compound & space group & case & expt. & method & formation energy from the elements [eV per atom] \\
\hline
Y$_8$Ru$_4$N$_3$ (yttrium ruthenium nitride) & P4mm & - & - & r2SCAN+rVV10 & -0.94 \\
ZrTcSb (zirconium technetium antimonide) & I4/mmm & - & - & DFT (r2SCAN) & -0.55 \\
NaMgBO$_3$ & C2/m & - & - & r2SCAN+rVV10 & -2.54 \\
Rb$_2$AgTaS$_4$ (rubidium silver tantalum sulfide) & Fddd & - & - & r2SCAN+rVV10 & -1.21 \\
Pt5TlSb & P4/mmm & - & - & DFT (r2SCAN) & -0.19 \\
Zr$_2$CoIrBi$_2$ intermetallic & I$\bar{4}$2d & - & - & r2SCAN+rVV10 & -0.59 \\
LaRuN$_2$ (lanthanum ruthenium nitride) & P4/mmm & - & - & DFT (PBEsol) & -0.83 \\
Li4MgAl & Immm & - & - & DFT (r2SCAN) & -0.08 \\
GaBr$_3$Cl$_6$ & R$\bar{3}$ & - & - & rev-vdW-DF2 & -0.52 \\
NbAs & Fm-3m & no spin & - & DFT (r2SCAN) & -0.33 \\
Zr2MoTc & Fm-3m & - & - & DFT (r2SCAN) & -0.13 \\
Li2SnGeO4 & Cm & - & - & DFT (r2SCAN) & -1.86 \\
Ta$_4$GaC$_3$ (tantalum gallium carbide) & R$\bar{3}$m & - & - & DFT (r2SCAN) & -0.60 \\
CaBiS$_2$I & C2/m & - & - & rev-vdW-DF2 & -1.17 \\
CsSbO$_3$ & P2$_1$/m & - & - & DFT (r2SCAN) & -1.66 \\
Cu$_2$Au$_2$Sn$_5$ intermetallic & R3m & - & - & r2SCAN+rVV10 & -0.05 \\
cubic spinel zinc germanate & Fd$\bar{3}$m & - & - & hybrid DFT (HSE06) & -1.59 \\
Au$_3$Tl$_3$As$_2$ (gold thallium arsenide) & R$\bar{3}$m & - & - & r2SCAN+rVV10 & -0.03 \\
HIO & Pnma & - & - & r2SCAN+rVV10 & -0.49 \\
KClF & I4/mmm & - & - & hybrid DFT (HSE06) & -1.87 \\
bromine azide & Pmc2$_1$ & - & - & r2SCAN+D4 & 0.82 \\
Hg$_3$SbO$_2$F$_6$ & R$\bar{3}$m & - & - & r2SCAN+rVV10 & -1.60 \\
LiHgB$_3$O$_6$ & P2$_1$/c & - & - & hybrid DFT (HSE06) & -2.10 \\
lithium molybdenum selenide & P6$_3$/m & - & - & r2SCAN+rVV10 & -0.67 \\
c-boron phosphide & - & - & formation enthalpy -115 kJ/mol (give or take 0.024, from β-rhombohedral boron and white phosphorus, at 298 K, by fluorine combustion calorimetry) & hybrid DFT (HSE06) & -0.49 \\
Ba$_2$PdBiS (barium palladium bismuth sulfide) & P6$_3$/mmc & - & - & DFT (r2SCAN) & -1.46 \\
SrTc2P2 & I4/mmm & - & - & DFT (PBEsol) & -0.79 \\
Pd(NH2)2 & Immm & - & - & optB86b-vdW & -0.15 \\
Sr$_2$RhTl$_7$ intermetallic & P4mm & - & - & DFT (r2SCAN) & -0.21 \\
Cd$_2$ScSbO$_6$ & R3 & - & - & hybrid DFT (HSE06) & -1.87 \\
CaSnS$_2$ (calcium tin sulfide) & P4/mmm & - & - & r2SCAN+rVV10 & -1.46 \\
PdZrCl$_6$ (palladium zirconium chloride) & C2/m & - & - & r2SCAN+rVV10 & -1.57 \\